{"formula": "Tl3AsS4", "sg": "Pnma", "xc": "vdW-DF2", "lattice constant a [Å]": 9.384, "lattice constant b [Å]": 11.407, "lattice constant c [Å]": 9.573, "measured": "a = 8.894, b = 10.855, c = 9.079 Å (diffraction, on the paper's own axes)"}
{"formula": "ReB4 (rhenium tetraboride)", "sg": "P63/mmc", "xc": "r2SCAN+D4", "lattice constant a [Å]": 2.921, "lattice constant c [Å]": 10.764, "measured": "a = 2.93, c = 10.815 Å (hexagonal, puckered boron layers linked by B2 dumbbells, 300 K, synchrotron powder XRD)"}
{"formula": "calcite-type gallium borate", "xc": "HSE06", "lattice constant a [Å]": 4.568, "lattice constant c [Å]": 14.237, "measured": "a = 4.571, c = 14.192 Å (single crystal, 293 K, single-crystal X-ray diffraction)"}
{"formula": "tetragonal spinel lithium zinc niobate", "xc": "revPBE+D3", "lattice constant a [Å]": 6.081, "lattice constant c [Å]": 8.356, "measured": "a = 6.079, c = 8.401 Å (spinel-type, tetragonal, powder)"}
{"formula": "rocksalt lead(II) telluride", "xc": "HSE06", "lattice constant a [Å]": 6.514, "measured": "a = 6.44 Å (NaCl type (B1))"}
{"formula": "FeB-type thorium monosilicide", "xc": "r2SCAN", "lattice constant a [Å]": 7.978, "lattice constant b [Å]": 4.134, "measured": "a = 7.88, b = 4.15, c = 5.89 Å (diffraction, on the paper's own axes)"}
{"formula": "vulcanite copper(II) telluride", "xc": "revPBE", "remark": "it relaxed far from the starting structure", "lattice constant a [Å]": 3.289, "lattice constant b [Å]": 4.077, "lattice constant c [Å]": 10.433, "measured": "a = 3.155, b = 4.092, c = 6.956 Å (diffraction, on the paper's own axes)"}
{"formula": "SmScO3 (samarium scandate)", "sg": "Pnma", "xc": "vdW-DF3-opt2", "lattice constant a [Å]": 5.774, "lattice constant b [Å]": 7.947, "lattice constant c [Å]": 5.507, "measured": "a = 5.758, b = 7.975, c = 5.531 Å (diffraction, on the paper's own axes)"}